Calculated properties

When TiSrBaO4 (phase not stated) is measured, the formation enthalpy is -3.37 eV/atom. DFT (r2SCAN) predicts that TiSrBaO4 (Cmcm, orthorhombic) has an E_form of -3.28 eV/atom. DFT-PBE predicts that Ca2FeP2 (Ibam) has an E_form of -0.88 eV/atom. When Sn2Pd (I41/acd) is measured, the formation enthalpy is -150 kJ/mol (at 300 K, by direct drop calorimetry). DFT (r2SCAN) gives Sn2Pd (I4/mcm, tetragonal) an E_form of -0.27 eV/atom. r2SCAN+U predicts that Sr2CrRuO6 (Pmma) has an E_form of -2.44 eV/atom. r2SCAN+U gives Mn3Ca2Sr2O9 (Imm2, orthorhombic) an E_form of -2.64 eV/atom. DFT (r2SCAN) predicts that Pt3Y7 (P63mc, hexagonal) has an E_form of -0.89 eV/atom. DFT (r2SCAN) gives MgPbO3 (R-3, rhombohedral) an E_form of -1.77 eV/atom. r2SCAN+rVV10 predicts that VLiK2S4 (Fddd, orthorhombic) has an E_form of -1.36 eV/atom.